| crystal | symmetry | system | measured | method | remark | result |
|---|---|---|---|---|---|---|
| CdMg3S4 | P-43m, no. 215 | - | - | perturbation theory (r2SCAN) | - | ion-clamped dielectric constant passed to AMSET 4.1 |
| CdZn3O4 | P3m1 | - | CdZn3O4 (alloy, P63mc): band gap 2.46 eV (film, near-band-edge luminescence) | r²SCAN | - | theoretical E_g^dir 0.55 eV |
| PdRb2F5 | P4/mmm, no. 123 | - | - | r²SCAN | - | density 3.97 g/cc; energy above the convex hull of competing phases 0 meV per atom |
| SnPdSc | P-62m, no. 189 | - | - | r²SCAN | - | shear elastic modulus 53 GPa; elastic modulus (E) 137 GPa |
| Nb7Ag3O19 | P6_3/m, no. 176 | - | - | HSE | - | theoretical energy band gap 2.4 eV |
| Sc3P2Te | P6_3/mmc, no. 194 | - | - | r2SCAN, for the best-conducting or the mean polarisation | above a zero of ε1 at 0.82 eV that is too damped to count | energy ħω_pl of the lowest plasma resonance (highest-conductivity or mean polarisation) 17.46 eV |
| InZnSbSe | R3m, no. 160 | - | - | HSE06+D3 | - | theoretical E_g^dir 0.22 eV; density 5.63 g/cc; energy above the convex hull of competing phases 133 meV per atom |
| Fe2Mn5 | C2/c, no. 15 | - | - | r²SCAN | - | shear elastic modulus 40 GPa; elastic modulus (E) 106 GPa |
| Eu2AsCl | R-3m, no. 166 | - | - | HSE | - | theoretical energy band gap 0.7 eV |
| LuSbS3 | P2_1/m, no. 11 | - | - | r2SCAN+D4 | - | mean atomic volume 25 Å3/atom |
| Zn2LiF5 | Cmcm, no. 63 | - | - | r²SCAN | - | density 3.99 g/cc; energy above the convex hull of competing phases 39 meV per atom; cohesive energy (E_coh) 3.81 eV/atom |
| Sc2O3 | R-3c, no. 167 | - | Sc2O3 (Ia-3): thermal conductivity 17 W/(m K) (polycrystal, 300 K) | Boltzmann equation in the hybrid HSE06 | - | coherence (tunnelling) conductivity normalised to total κ_L at 300 K (HSE06 + BTE) 3.17 %; κ_L,max/κ_L,min at 300 K (HSE06, BTE) 1.01; HSE06 lattice thermal conductivity along the least conductive direction at 300 K 15.5 W m⁻¹ K⁻¹; average phonon linewidth-to-frequency ratio at 300 K from the Boltzmann transport equation with HSE06 1.40 %; HSE06-BTE ⟨κ_l⟩ at 300 K 15.55 W m⁻¹ K⁻¹ |
| Ga4GeSb2Se | I-42m, no. 121 | temperature: 300, carriers: holes, doping: 19 | - | phonons at Γ and the response to a field (r2SCAN+rVV10) | - | low-frequency dielectric constant used as input to AMSET 17.2; effective PO phonon energy ħω_PO 25 meV |
| petzite AuAg3Te2 | - | - | - | strained cells' levels (r2SCAN, without spin-orbit coupling) | - | valence-band deformation potential 2.8 eV |
| Os2ZrSc | Fm-3m, no. 225 | - | - | r²SCAN | - | density 12.67 g/cc; energy above the convex hull of competing phases 6 meV per atom; cohesive energy (E_coh) 7.04 eV/atom; DOS at E_F 0.49 per eV per atom |
| PdNi3Si4 | Pm, no. 6 | - | - | r²SCAN | - | mean atomic volume 13 Å3/atom |